Computed values

Crystal  Space group  Functional  Total (electronic + ionic) dielectric constant  observed
PrScO3  Pnma  HSE06+D3  21.3  PrScO3 (Pnma): static permittivity = 29 (film, along b, microwave microscopy)